DFT results

We ran r2SCAN+D3(BJ) on ScZnRhO4 (space group Imma) and found that its effective mass of electrons is 0.59 mₑ.
We ran SCAN+rVV10 on TiAs2O6Br2 (space group P-3) and found that its effective mass of electrons is 0.95 mₑ.
We ran PET-OMat-S+D3(BJ) (machine-learned potential) on Sr2CrNbO6 (space group C2/m) (remark: not the ground state) and found that its lowest optical-branch frequency at the BZ center (negative for an imaginary mode) is 58.40 cm⁻¹.
When AgCN (space group P6mm) is calculated with optB88-vdW (remark: doubtful: it relaxed to a cell whose proportions differ from the given one's by over 8%), the directional harmonic mean hole mass ⟨1/m_h*⟩⁻¹ is 1.388 mₑ, the C11 is 22.00 GPa, the C12 is 7.25 GPa, the C13 is 3.95 GPa and the C33 is 458.8 GPa.
When Mn3Si (space group Pm-3n) is calculated with PET-OMat-S (machine-learned potential), the cell volume per atom is 11.0 A^3/atom. Experimentally, Mn3Si (Fm-3m) has a volume of 11.71 Å³/atom (diffraction).
We ran PBEsol on Y2ZrAg3 (space group P-3m1) and found that its B_0 is 87 GPa.
We ran SG4 on BeZnGe2Sb3P (space group P1) (remark: doubtful: the gap is so narrow that the bands may be crossed or inverted) and found that its calculated E_gap is 0.13 eV.
We ran HSE06 on CoNiCu (space group Imm2) (remark: doubtful: it relaxed to a cell whose proportions differ from the given one's by over 8%) and found that its net spin moment is 0.96 μB per atom.